Calculated properties

Q: What does r2SCAN+U give for rhombohedral RbFe(CO3)2 (R-3)?
A: The computed minimum direct band gap is 2.51 eV.

Experimentally, Fe5SiB2 (I4/mcm) has a saturation moment per atom of 1.169 μB (tetragonal Cr5B3-type, powder, 10 K, M(H) magnetisation).
Task: estimate the PBEsol result for tetragonal Fe5SiB2 (I4/mcm).
Answer: maximum local magnetic moment 1.82 Bohr magnetons, magnetization 1.21 T, modulus of the electron spin polarization P(EF) 35 % and energy gain of the FM state over the most stable alternative spin configuration 29 meV per magnetic atom

Task: estimate the r2SCAN+rVV10 result for Y2FeS5 (P21/c).
Answer: volumetric mass density 4.19 g cm⁻³, decomposition energy (negative if stable) 121 meV/atom and cohesive energy (E_coh) 5.23 eV atom⁻¹

Task: estimate the r2SCAN result for monoclinic Sr2CaH6 (P21/c).
Answer: volumetric mass density 2.96 g cm⁻³ and cohesive energy (E_coh) 2.84 eV atom⁻¹